Calculated properties

We ran DFT-PBEsol on Ge1 H12 Si1 Sr2 [R-3m, no. 166] (-1.2% (0001) biaxial strain) and found that its V/N is 9 Å³ per atom.
We ran GFN1-xTB (tight binding) on Rh7 Sn1 [Fm-3m, no. 225] and found that its wavenumber of the lowest-lying optical phonon at the Brillouin zone centre (negative if imaginary) is 119.7 1/cm.
When CaBi2O6 [P-31m] (-0.5% biaxial strain in the (10-10) plane) is calculated with DFT-HSE06, the computed E_g (direct) is 3.020 eV, the m_h* (harmonic average over directions) is 3.800 m0, the strain energy per atom is 0.437 meV/atom and the direction-averaged in-plane stress σ_ip (positive for tension) is -0.692 GPa.
We ran DFT-HSE06 on Al5 Cu6 Ta1 [Cmmm, no. 65] and found that its ΔH_f is -0.1 eV per atom.
When Al1 Cu1 Zr1 [Imma, no. 74] is calculated with v2-sregTM, the computed band gap E_g is 0.0 eV.
When Hf2 S7 Se1 Zr2 [Cm, no. 8] (pressurized to 4 GPa) is calculated with DFT-HSE06, the computed E_g (direct) is 0.863 eV.
We ran DFT-r2SCAN on Co1 H6 Sn1 [R-3, no. 148] and found that its ΔH_f is 0.3 eV per atom.
When BaAlBO3F2 [P63/m] (at 8 GPa) is calculated with DFT-HSE06, the V/N is 11 Å³ per atom. Measurements on BaAlBO3F2 (P63/m) at ambient pressure find a volume of 12.12 Å³/atom (diffraction).
We ran DFT-PBEsol on Ga3 Ge2 O14 Sr3 Ta1 [P321, no. 150] (+2% (0001) biaxial strain) and found that its V/N is 14 Å³ per atom.
We ran PET-OMat-S+D3(BJ) (machine-learned potential) on PbCd2ZnSe4 [P1] (P1 order with 54% unlike pairs) and found that its V/N is 27 Å³ per atom.
We ran AM05 on Bi1 Mg1 P1 Sr2 [P4/mmm, no. 123] and found that its density of states within about 0.2 eV of the Fermi energy is 0.100 states/eV per atom.
When Al2 Lu1 Mg3 N3 O3 [C2/m, no. 12] is calculated with SevenNet-0 (machine-learned potential) (remark: without LO-TO splitting), the highest-frequency Γ mode without LO–TO splitting is 680 1/cm.
When Be3 S4 Te2 Zn3 [P3m1, no. 156] (+0.75% (0001) biaxial strain) is calculated with DFT-HSE06, the V/N is 20 Å³ per atom.
When RuZn4Cd2 [I4/mmm] is calculated with PBEsol+DMFT, the highest long-lived on-site d-electron moment in the paramagnetic (PM) phase is 0.103 Bohr magnetons, the largest equal-time local magnetic moment of any d shell is 1.330 Bohr magnetons and the effective mass enhancement is 1.083.
When PdF2 (palladium(II) fluoride) [Fm-3m, no. 225] is calculated with PET-MAD-S 1.6 (machine-learned potential), the ΔE relative to the rutile structure is 238.1 meV/atom.
We ran PET-OMat-S (machine-learned potential) on Ag3 Mg4 Ru1 [P4/mmm, no. 123] and found that its ΔH_f is -0.1 eV per atom.